Calculated properties

* ZrTa₂ intermetallic (P6₃/mmc, no. 194): DFT-PBEsol (remark: without LO-TO splitting) ω_max(Γ) 221 cm-1
* tetragonal BiOCl (P4/nmm), sheet, 2 layers: rSCAN theoretical band gap 3.0 eV [experimental value: bulk BiOCl (P4/nmm): band gap = 3.46 eV (at an unstated temperature)]